Calculated properties

geikielite (MgTiO3) (R-3), Mg-site Y (Y_{Mg}), 1/8 substitution; HISS; calculated largest gap near EF 3.455 eV; calculated energy gap between occupied and unoccupied states 2.796 eV; total spin magnetic moment of the cell 1 Bohr magnetons; largest local magnetic moment (spin contribution) 0.739 Bohr magnetons [experiment: undoped MgTiO3 (geikielite, R-3): band gap 3.7 eV]
(010) VCr3 surface (Cmcm), 8.0 Å thick; DFT-r2SCAN; work function Φ 4.86 eV
(010) FeCr2Se4 surface (C2/m), 3.6 Å thick; DFT-PBEsol; DOS near EF (about ±0.2 eV) 0.871 states/eV per atom; degree of spin polarisation around EF -12.83 %; largest local magnetic moment (spin contribution) 1.936 Bohr magnetons
(001) Ti4NiAl7 surface (Immm), 18.0 Å thick; r2SCAN-L; DOS near EF (about ±0.2 eV) 0.649 states/eV per atom
(110) Au5Cu3 surface (P4/mmm), 6.0 Å thick; AM05; calculated band gap 0.00 eV
BiSbOS2 (P4/nmm), S-site P (P_{S}) (1-fold site), 12.5% P doping; r2SCAN+D4; calculated energy gap between occupied and unoccupied states 0.000 eV
antiperovskite La3InN (Pm-3m); DFT (LDA); DOS near EF (about ±0.4 eV) 0.575 states/eV per atom
YRhZn (P-62m); DFT (LDA) (remark: doubtful: it includes the strain energy of another functional's geometry); formation enthalpy -0.67 eV atom⁻¹
layered hexagonal MgMoN2, Mg-site vanadium, 1/8 substitution; DFT-r2SCAN; calculated largest gap near EF 0.409 eV; calculated energy gap between occupied and unoccupied states 0.409 eV
(10-10) LaAg3In2 surface (P6_3/mmc), 4.1 Å thick; DFT-r2SCAN; average nearest-neighbor distance 2.883 Å; z_max − z_min of the slab's atomic positions 2.593 Å; minimum interatomic distance 2.764 Å
ordered PbSe0.8Te0.2 (I4/mmm); BEEF-vdW; electron effective mass m* 0.15 m₀
tetragonal CsO2, neutral N interstitial (N_{i}), 24-atom simulation cell, Cs-rich chemical potentials; SevenNet-0 (machine-learned potential); defect formation energy -0.77 eV
Co2AgAl3 (P4/mmm), (110) surface, 4.0 Å film; DFT-r2SCAN; DOS near EF (about ±0.2 eV) 0.402 states/eV per atom; degree of spin polarisation around EF -14.04 %; largest local magnetic moment (spin contribution) 1.201 Bohr magnetons
CdSiP2 chalcopyrite, Cd-site Ru (Ru_{Cd}), 1/8 substitution; DFT-r2SCAN; calculated largest gap near EF 0.331 eV; calculated energy gap between occupied and unoccupied states 0.000 eV [experiment: undoped CdSiP2 (I-42d): band gap 2.2 eV]
TiAl2Cl8 (C2/c); rVV10; largest local magnetic moment (spin contribution) 1.587 Bohr magnetons
alpha-NiMoO4 (C2/m), Mg substituting for Mo (site 1 of 2), 1 in 4; r2SCAN+rVV10; calculated largest gap near EF 0.232 eV; calculated energy gap between occupied and unoccupied states 0.232 eV [experiment: undoped NiMoO4 (C2/m): optical gap 2.81 eV (powder, UV-Vis diffuse reflectance)]
Ta5Fe (P4/mmm), (110) surface, 9.0 Å film; DFT-HSE06 (remark: doubtful: it includes the strain energy of another functional's geometry); specific surface energy 2.66 J m⁻²
Nb2Pt3S6Se4 (P3m1); vdW-DF3-opt2; DOS near EF (about ±0.4 eV) 0.318 states/eV per atom
CaMn2As2 (P-3m1), As-site Bi (Bi_{As}), 1/12 substitution; AM05; total spin magnetic moment of the cell 0.037 Bohr magnetons; largest local magnetic moment (spin contribution) 3.812 Bohr magnetons
Ni3C (R-3c), C-site O (O_{C}), 1/8 substitution; PBEsol+DMFT; largest paramagnetic-state d-shell local moment at long times 0.112 Bohr magnetons; maximum instantaneous local moment of a d shell 1.059 Bohr magnetons
Sc3RuRh2Ga3 (P-62m); PET-OMat-S (machine-learned potential); cell volume per atom 16.8 Å³ per atom
Ir7Zn (Fm-3m), neutral Zn-site vacancy (V_{Zn}), supercell of 32 atoms; DFT-HSE06; DOS near EF (about ±0.4 eV) 0.619 states/eV per atom
(110) Ti4AgAl5 surface (P4/mmm), 6.0 Å thick; DFT-r2SCAN; DOS near EF (about ±0.2 eV) 1.010 states/eV per atom
(101) MnPd4Al5 surface (P4/mmm), 11.8 Å thick; DFT (LDA); work function Φ 4.36 eV